Simulation summary

compound & space group & system & method & volume per atom [A^3/atom] & measured \\
\hline
AgTe3 & Im-3m & +1.5% uniaxial strain along [111] & DFT-PBE & 29.1 & unstrained AgTe3 (R3m): volume = 28.44 Å³/atom (diffraction) \\